Computed values

When Mn2Ge3O8 (space group C2/m) is calculated with r²SCAN+U+rVV10, the compression modulus is 171 GPa.
We ran LDA on CaNi3 (space group R-3m) and found that its compression modulus is 137 GPa.
When intermetallic Nb6NiRh (space group #200) is calculated with r2SCAN, the compression modulus is 203 GPa.
We ran r2SCAN on NaCu3Sb2 (space group R-3m) and found that its compression modulus is 51 GPa.
We ran r2SCAN on K2CuTaO4 (space group P4/mmm) and found that its compression modulus is 126 GPa.
When the cesium protactinium oxide CsPaO3 (space group #221) is calculated with r2SCAN, the compression modulus is 142 GPa.
When 1T-Gd2CCl2 (space group P-3m1) is calculated with r²SCAN+rVV10, the compression modulus is 40 GPa.
We ran r²SCAN+U on the zinc vanadium oxide ZnV2O6 (space group #15) and found that its compression modulus is 65 GPa. In the lab, ZnV2O6 (monoclinic ambient phase, C2/m) shows a bulk modulus of 129 GPa (300 K, high-pressure synchrotron powder XRD).